compound & space group & case & functional & calculated E_g [eV] & measured \\
\hline
monoclinic Al₂GaN₃ & Cm, #8 & (010) plane strained biaxially by +1.5%, remaining dimensions unchanged & DFT (PBEsol) & 3.07 & Al2GaN3 (alloy, P63mc): band gap 4.87 eV (film, optical transmittance and reflectance) \\
orthorhombic MoZrGeSi₃ & Amm2, #38 & - & DFT (PBE) & 0.00 & - \\
monoclinic Ti₆ZrN₇ & C2/m, #12 & (001)-plane biaxial strain: +1.5% & DFT (PBE) & 0.00 & - \\
monoclinic SnCdO₂ & P2₁/m, #11 & pressure: 2 GPa & DFT (PBE) & 0.49 & - \\
ordered W₀.₅Mo₀.₅Se₂ & - & atomically thin sheet & HSE06@PBE & 2.05 & - \\
tetragonal NbAlO₄ & P4̄2₁m, #113 & - & HSE06@PBE & 4.86 & - \\
tetragonal K₃SbBi₂O₉ & P4/mmm, #123 & - & DFT (PBEsol) & 0.00 & - \\
beta-In₂Se₃ & R3̄m, #166 & - & r2SCAN+D3(BJ) & 0.28 & band gap 1.42 eV (β, single crystal, extrapolated to 0 K, assuming intrinsic conduction, electrical conductivity) \\
orthorhombic Ca₂OI₂ & Cmmm, #65 & - & PW91 & 1.88 & - \\
orthorhombic ordered InSe₀.₅S₀.₅ & Pmn2₁, #31 & - & HSE06@PBE & 1.13 & - \\
tetragonal LaTeCl & P4/nmm, #129 & -3.6% [110] uniaxial strain, lateral dimensions fixed & PBE0 & 1.65 & - \\
orthorhombic Nb₂Ta₂HfC₅ & Imm2, #44 & (001) plane strained biaxially by +3%, remaining dimensions unchanged & DFT (PBE) & 0.00 & - \\